Calculated properties

formula, space group, case, theory, V/N [A^3/atom], lab value
ordered Sr5N2Se0.5S1.5, P1, -3% biaxial strain in the (010) plane, PET-OMAD-S (machine-learned potential), 23.7, -
Ag2HgSiSe2Te2, Pm, -, PBEsol, 27.6, -
ScN (scandium nitride), P42/mnm, -, MACE-MPA-0 (machine-learned potential), 14.8, ScN (Fm-3m): volume = 10.94 Å³/atom (diffraction)
CaPtAl2, Cmcm, -, HSE06, 20.0, -
Pb4ZnSe5, R-3m, -, HSE06, 27.0, -
AlB2-type chromium diboride, -, -0.5% uniaxial strain along [0001], rVV10, 7.7, unstrained CrB2 (P6/mmm): volume = 7.82 Å³/atom (diffraction)
MnPt4Ni3, I4/mmm, -, PET-OMat-S (machine-learned potential), 13.6, -
TiZnPt10P2, I4/mmm, -, PBEsol, 14.8, -
Ag2PbSnO4, P-6m2, at 12 GPa, PBEsol, 14.9, -
ordered NaSbSe0.5S1.5, C2/m, -, PBEsol, 23.1, -
MgCd2S2Se, I4mm, -, PET-OMAD-S (machine-learned potential), 20.0, -
Pb4HgTe5, I4/mmm, -1% biaxial strain in the (001) plane, GFN1-xTB (tight binding), 29.1, -